Simulation summary

NaO (sodium oxide) (space group C2/m, no. 12) by QSGW -> calculated electronic band gap 7.31 eV
half-Heusler TaIrGe, (110) plane strained biaxially by +2% by r2SCAN -> calculated electronic band gap 1.10 eV [expt.: unstrained TaIrGe (cubic half-Heusler (LiAlSi-type), F-43m): band gap 1.64 eV (ceramic, 300 K, UV-vis diffuse reflectance)]
ordered Si<sub>1.5</sub>Ge<sub>0.5</sub>C<sub>3</sub> (space group Cm, no. 8) by RS-DDH -> calculated electronic band gap 1.33 eV
CrAgTe4 (space group P2/m) by PBEsol (remark: not the ground state) -> calculated electronic band gap 0.00 eV